Simulation summary

Experiment gives Co2GeMn (Fm-3m) a saturation moment per atom of 1.27 μB (low temperature compared to Tc, SQUID magnetometry). MGGAC predicts that Heusler Co2GeMn has a net magnetization of 1.3 μ_B/atom.

DFT-LDA predicts that Bi2Fe2NSr2 (C2/m) (remark: not the ground state) has a net magnetization of 0.0 μ_B/atom.

r2SCAN+SOC gives HfSe4V (P-3m1) (2 + 2 superlattice) a net magnetization of 0.2 μ_B/atom.

HSE03 predicts that a sheet of MnSeTe (two layers, parallel, Se over Te) has a net magnetization of 1.1 μ_B/atom.

DFT (PBEsol) gives Co2HfNi2Pt (Imm2) (3 + 3 superlattice) a net magnetization of 0.5 μ_B/atom.

DFT (PBEsol) predicts that AuMnS2 (P2/c) has a net magnetization of 0.5 μ_B/atom.

v2-sregTM predicts that Co2HfIn2Pd2Ti (P4mm) (1 + 1 superlattice) has a net magnetization of 0.2 μ_B/atom.

DFT (PBEsol) predicts that manganese monoselenide (P6_3/mmc) (remark: not the ground state) has a net magnetization of 1.9 μ_B/atom.

HISS gives AuFeGa2 (Pmma) (remark: doubtful: the run may have ended in a false, metastable or unconverged electronic or spin state) a net magnetization of 0.5 μ_B/atom.

r2SCAN meta-GGA gives La2Ce2Au3Ga (Pmm2) (1 + 1 superlattice) a net magnetization of 0.3 μ_B/atom.

Experimentally, CaIrO3 (Cmcm) has a saturation moment per atom of 0.008 μB (polycrystal, 5 K, SQUID magnetometry). HSEsol predicts that calcium iridate (Cmcm) has a net magnetization of 0.2 μ_B/atom.

r2SCAN meta-GGA gives MnFeW2P4 (P-3m1) (1 + 1 superlattice) a net magnetization of 0.5 μ_B/atom.